First-principles data

PET-OMat-S (machine-learned potential) predicts that CoPtNi [I4mm] has a volume of 12.6 Å³/atom. GFN1-xTB (tight binding) gives LiTi<sub>8</sub>O<sub>13</sub> [R-3] (2 GPa) a volume of 9.3 Å³/atom. DFT (PBEsol) predicts that vanadium aluminum carbide MAX phase (under biaxial strain of +1% in the (0001) plane) has a volume of 11.9 Å³/atom. DFT (PBEsol) gives B4 zinc(II) oxide (under biaxial strain of -1.5% in the (0001) plane) a volume of 11.6 Å³/atom. In the lab, unstrained ZnO (P63mc) shows a volume of 11.80 Å³/atom (diffraction). PET-OMAD-S (machine-learned potential) predicts that AlAg [R-3m] has a volume of 16.1 Å³/atom. GFN1-xTB (tight binding) gives Ga4PAs3 [Pc] a volume of 23.6 Å³/atom. PBEsol+D3(BJ) gives LiAg<sub>3</sub> [Pm-3m] a volume of 15.2 Å³/atom. DFT (PBE) predicts that Ga<sub>2</sub>Al<sub>2</sub>N<sub>3</sub>As [P3m1] has a volume of 13.6 Å³/atom. PET-OMAD-S (machine-learned potential) gives In [I4/mmm] (at 3 GPa) a volume of 24.0 Å³/atom. Experimentally, In (I4/mmm) at ambient pressure has a volume of 25.49 Å³/atom (diffraction). PET-MAD-S 1.6 (machine-learned potential) predicts that ScHfRu<sub>2</sub> [P4/mmm] has a volume of 16.7 Å³/atom. DFT (PBE) predicts that PtNiSi<sub>2</sub> [Pmn2<sub>1</sub>] (uniaxial strain ε = +1.5% along [010]) has a volume of 14.0 Å³/atom. DFT (PBE) gives InGa<sub>3</sub>Sb<sub>4</sub> [R3m] (8 GPa) a volume of 27.5 Å³/atom. SevenNet-l3i5+D3(BJ) (machine-learned potential) gives Pb<sub>2</sub>HgI<sub>6</sub> [P3m1] a volume of 39.6 Å³/atom. DFT (PBEsol) predicts that Fe<sub>2</sub>S<sub>3</sub>O<sub>12</sub> [R-3] has a volume of 13.0 Å³/atom. In the lab, Fe2S3O12 (R-3) shows a volume of 12.75 Å³/atom (diffraction). DFT (PBEsol) predicts that Zn<sub>2</sub>InGaO<sub>5</sub> [P6<sub>3</sub>/mmc] (under biaxial strain of +1.5% in the (0001) plane) has a volume of 12.0 Å³/atom. DFT (PBE) gives InGa<sub>2</sub>AlS<sub>6</sub> [R3] a volume of 19.4 Å³/atom.